calcium bromide (space group Pnnm), on the lattice of CaCl2; PBEsol0; calculated band gap 6.26 eV
gallium(II) sulfide (space group P6̄m2), +3% biaxial strain in the (0001) plane; r²SCAN+D3(BJ); energy relative to the unstrained cell 16.86 meV/atom; mean in-plane stress, positive in tension 4.031 GPa
BaLaRu₂O₆ (space group Fm3̄m); SevenNet-l3i5 (machine-learned potential); volume 13.1 Å³ per atom
Al₅P₃As₂ (space group I4̄m2), -2.25% biaxial strain in the (110) plane; PBEsol (remark: without LO-TO splitting); top optical phonon 456 cm⁻¹
Hg2SSe (space group R3m), on the lattice of Cd2SSe; PBEsol; lowest optical phonon at the zone centre (negative if imaginary) 18.78 cm⁻¹
zinc silicon nitride (space group P3m1), +0.5% uniaxial strain along [0001]; HSE06@PBE; calculated band gap 2.21 eV
tetrataenite (NiFe); PW91; net moment 1.67 μB per atom [experimental value: NiFe (alloy, Fm-3m): saturation moment per atom = 1.64 μB (magnetic induction)]
Pb₆C₅Ge (space group R3); PET-MAD-S 1.6 (machine-learned potential); elastic constant C44 32.56 GPa; Poisson's ratio (Hill average) 0.257; longitudinal speed of sound in a polycrystal 3.702 km/s; transverse speed of sound in a polycrystal 2.116 km/s; elastic Debye temperature 254.2 K